DFT results

thallium platinum bismuth oxide TlPtBiO6 [#149] / TM / density of states within about 0.2 eV of the Fermi energy: 0.174 states/eV per atom
Ta-Nb compound TaNb6 [#139], +2.4% (001) biaxial strain / MACE-MPA-0 (machine-learned potential) / volume per atom: 18.7 Å^3/atom
magnesium tin oxide Mg6SnO8 [#225] / vdW-DF-cx / volume per atom: 10.8 Å^3/atom
A15 IrV3, -2.4% (110) biaxial strain / r²SCAN / ρ: 10.91 g/cm³ / average nearest-neighbor distance: 2.418 Å / min. V–1NN distance: 2.324 Å / maximum first-shell bond length around vanadium: 2.949 Å / strain perpendicular to the (110) plane: 2.065 %
ferberite (ferrous tungstate) [#13] / HSEsol / maximum local spin moment: 3.668 Bohr magnetons; vs expt.: ordered moment 4.75 μB (for Fe, 30 K, neutron powder diffraction)
epsilon-elemental iron, under +1.2% shear between [11-20] and [1-100] / HSE / theoretical band-gap energy: 0.00 eV; vs expt.: unstrained Fe (Im-3m): band gap 0 eV (a metal, no gap)
Ag2HfO6S [#146] / r²SCAN / conduction-band effective mass: 0.41 m0
lanthanum nickel arsenide LaNiAs2 [#129], +1% (001) biaxial strain / HISS+SOC / theoretical band-gap energy: 0.00 eV